DFT (r2SCAN) gives Hf4NbC5 in I4/mmm a bulk elastic modulus of 259 GPa.

DFT (r2SCAN) gives Nb2In in I4/mmm a V/N of 19.4 A^3/atom.

hybrid DFT (HSE06) gives La3CdAlS7 in P63 a theoretical energy band gap of 3.34 eV.

DFT (r2SCAN) predicts that Tl2SiSe3 in P-1 has a bulk elastic modulus of 16 GPa.

HSE06, as a correction to r2SCAN predicts that the (110) surface of ZnSb2O4 in P42/mbc has an electron affinity (EA) from the HSE06 hybrid functional of 3.68 eV and an ionisation potential at the HSE06 level of 7.30 eV.

DFT (r2SCAN) predicts that Ni2GeO4 in Fd-3m has a D_calc of 6.07 g cm⁻³, an E_compound − E_competing phases of -47 meV per atom and an atomization energy per atom of 5.01 eV/atom.

r2SCAN+rVV10 predicts that HoB in Cmcm has a V/N of 17.7 A^3/atom.

r2SCAN, for its lowest face predicts that FeSn4 in P4/mmm has an E_surf of 0.55 J/m² and a Φ of 4.38 eV.

DFT (r2SCAN) predicts that Ta3Fe8Ga in P3m1 has an elastic shear modulus of 92 GPa and a modulus of elasticity of 236 GPa.

an optimally tuned hybrid (PBE-based) gives Na3VO4 in Pmn21 a theoretical E_g,dir − E_g,fund (OT hybrid functional) of 0.07 eV, a tuned short-range exact-exchange mixing parameter of 25.4 % and a position variance ⟨r²⟩ − ⟨r⟩² of the tuning Wannier function of 1.03 Å².

DFT (r2SCAN) gives CrB-type ZrPd an elastic shear modulus of 37 GPa and a modulus of elasticity of 103 GPa.

r2SCAN+rVV10 predicts that Mg3MnTe4 in P-4m2 has a D_calc of 4.04 g cm⁻³, an E_compound − E_competing phases of 10 meV per atom and an atomization energy per atom of 3.27 eV/atom.

hybrid DFT (HSE06) gives Pr3BiO6 in Ia-3 a D_calc of 6.88 g cm⁻³ and an E_compound − E_competing phases of 49 meV per atom.

DFT (r2SCAN) gives Sc3Rh3SiP2 in P-62m a total magnetic moment per atom of 0.00 μB/atom.

DFT (r2SCAN) gives the (110) face of MgAl2O4 in P4122 an ionization potential of 6.44 eV.

vdW-DF3-opt2 predicts that Th2C in R-3m has a V/N of 24.0 A^3/atom.

DFT (r2SCAN) predicts that Ho2NiIn in P4/mmm has a V/N of 22.1 A^3/atom.

DFT (r2SCAN) predicts that TaTeS in P21/m has a surface energy of the most stable facet and termination of 0.05 J/m² and a work function of the most stable termination of the lowest-energy surface of 5.32 eV.

DFT (r2SCAN) gives the (131) face of MnCoB3 in Cmcm (remark: on (131), nearest to Co) a dissociative adsorption barrier of gas-phase H2 (r2SCAN) of 0 eV.

r2SCAN+D4 gives SbAsTeSe2 in R3m a bulk elastic modulus of 34 GPa.

r2SCAN+rVV10 gives a neutral ruthenium-site vacancy in K2RuONCl5 in Pnma (Ru-rich) a ΔE_f of 5.39 eV.

r2SCAN+rVV10 gives Rb3Br2Cl in I4/mmm a bulk elastic modulus of 16 GPa.

DFT (r2SCAN) gives Li3Al2 in R-3m a D_calc of 1.53 g cm⁻³, an E_compound − E_competing phases of -9 meV per atom, an atomization energy per atom of 2.58 eV/atom and a DOS(E_F) of 0.19 per eV per atom.

DFT (r2SCAN) gives Cu3Ga3Te4Se2 in C2 a total magnetic moment per atom of 0.00 μB/atom.

DFT (r2SCAN) gives a dilute Bi solute in MoGe2 in Pnma a solution energy of Bi of 1.62 eV, a bismuth solution energy E_sol at saturation of 1.62 eV and a volume change per Bi solute atom of 10.7 Å3.

DFT (r2SCAN) gives Ca3V4O13 in C2/c an E_form of -2.89 eV/atom.

DFT (r2SCAN) predicts that HfNbC2 in R-3m has an E_form of -0.88 eV/atom.

DFT (r2SCAN) gives α-PbO2 a V/N of 13.7 A^3/atom. Measurements on it find a volume of 13.49 Å³/atom (diffraction).

G₀W₀@r2SCAN gives Sr4AlTi2NbO12 in I4/mmm a quasi-particle gap from single-shot GW of 3.93 eV.

DFT (r2SCAN) gives TiCu3Zn in Cmcm a r²SCAN adsorption energy of H2O of -1.14 eV, a r²SCAN adsorption energy of NH3 of -1.41 eV and an adsorption energy of H2O relative to that of NH3 at the r²SCAN level of 0.277 eV.

hybrid DFT (HSE06) gives SiTe in P-3m1 a theoretical energy band gap of 0.00 eV. Measurements on SiTe (amorphous) find an optical gap of 1.24 eV (mobility edge to mobility edge transition, pump-probe reflectivity).

DFT (r2SCAN) predicts that Cu3Be in P4/mmm has a V/N of 10.5 A^3/atom.